| Crystal | Space group | Case | Method | Result | expt. |
|---|---|---|---|---|---|
| tetragonal Mo2Al3 | I4/mmm | - | PBE | N(E) within ~0.2 eV of EF 0.561 states/eV per atom | - |
| trigonal TiTaCN | P3m1 | - | PBEsol | N(E) within ~0.2 eV of EF 0.273 states/eV per atom; Fermi-surface average of vF 4.332 10⁵ m/s; G_VRH 163.4 GPa; polycrystalline Young's modulus (Hill) 415.9 GPa; elastic tensor component C11 588.7 GPa; elastic tensor component C12 177.3 GPa | - |
| L10 PtZn | P4/mmm | - | PBEsol | N(E) within ~0.2 eV of EF 0.220 states/eV per atom; Fermi-surface average of vF 11.15 10⁵ m/s; G_VRH 74.39 GPa; polycrystalline Young's modulus (Hill) 199.0 GPa; elastic tensor component C11 340.7 GPa; elastic tensor component C12 113.1 GPa | - |
| TiSiCN | P4/mmm | - | PBEsol | N(E) within ~0.2 eV of EF 0.330 states/eV per atom; Fermi-surface average of vF 6.806 10⁵ m/s; G_VRH 148.2 GPa; polycrystalline Young's modulus (Hill) 365.5 GPa; elastic tensor component C11 466.5 GPa; elastic tensor component C12 59.13 GPa | - |
| hexagonal TaWC2 | P-6m2 | - | WC | N(E) within ~0.2 eV of EF 0.415 states/eV per atom | - |
| tetragonal TiTaNb2C4 | P4/mmm | - | PBEsol | N(E) within ~0.2 eV of EF 0.320 states/eV per atom | - |
| Nb2CS MAX phase | - | - | LDA | N(E) within ~0.2 eV of EF 0.419 states/eV per atom | - |
| rocksalt lanthanum monosulphide | - | -0.8% isotropic strain within the (001) plane | r2SCAN | N(E) within ~0.2 eV of EF 0.550 states/eV per atom; Fermi-surface average of vF 7.237 10⁵ m/s; Drude ħω_p (rms average over x, y and z) 5.882 eV; ab-plane unscreened plasma frequency 5.912 eV; c-axis Drude plasma frequency 5.821 eV; ρ0λ averaged over transport directions 11.16 10⁻¹⁶ Ω m² | - |
| AlB2-type ZrB2 | P6/mmm | at 5 GPa | PBEsol | N(E) within ~0.2 eV of EF 0.096 states/eV per atom; Drude ħω_p (rms average over x, y and z) 4.528 eV; ab-plane unscreened plasma frequency 4.606 eV; c-axis Drude plasma frequency 4.369 eV; ρ0λ averaged over transport directions 22.36 10⁻¹⁶ Ω m²; ρλ perpendicular to the c-axis 21.61 10⁻¹⁶ Ω m² | - |
| AlAg | P3m1 | - | PBEsol | N(E) within ~0.2 eV of EF 0.280 states/eV per atom; Fermi-surface average of vF 8.005 10⁵ m/s; Drude ħω_p (rms average over x, y and z) 6.779 eV; ab-plane unscreened plasma frequency 6.924 eV; c-axis Drude plasma frequency 6.479 eV; ρ0λ averaged over transport directions 11.37 10⁻¹⁶ Ω m² | - |
| TiMoN2 | P-6m2 | - | PBE | N(E) within ~0.2 eV of EF 0.342 states/eV per atom; Fermi-surface average of vF 2.038 10⁵ m/s | - |
| cubic Ta (elemental tantalum) | Im-3m | under an applied pressure of 3 GPa | revPBE | N(E) within ~0.2 eV of EF 1.281 states/eV per atom; Fermi-surface average of vF 6.212 10⁵ m/s; Drude ħω_p (rms average over x, y and z) 9.185 eV; ρ0λ averaged over transport directions 4.092 10⁻¹⁶ Ω m² | Ta (Im-3m) at ambient pressure: plasma energy = 6.2 eV |
| In | I4/mmm | - | PBE | N(E) within ~0.2 eV of EF 0.442 states/eV per atom; Fermi-surface average of vF 15.19 10⁵ m/s; Drude ħω_p (rms average over x, y and z) 10.78 eV; ab-plane unscreened plasma frequency 10.96 eV; c-axis Drude plasma frequency 10.39 eV; ρ0λ averaged over transport directions 6.906 10⁻¹⁶ Ω m² | plasma energy = 10.9 eV (unrestricted Drude plus two-Lorentz fit) |
| CaIrSi3 | I4mm | - | PBE | N(E) within ~0.2 eV of EF 0.383 states/eV per atom | - |
| zincblende Sn0.5Ge0.5 | - | +1.5% isotropic strain within the (001) plane | SCAN | N(E) within ~0.2 eV of EF 0.042 states/eV per atom | - |
| Li3Ga2 | R-3m | - | SCAN | N(E) within ~0.2 eV of EF 0.175 states/eV per atom | - |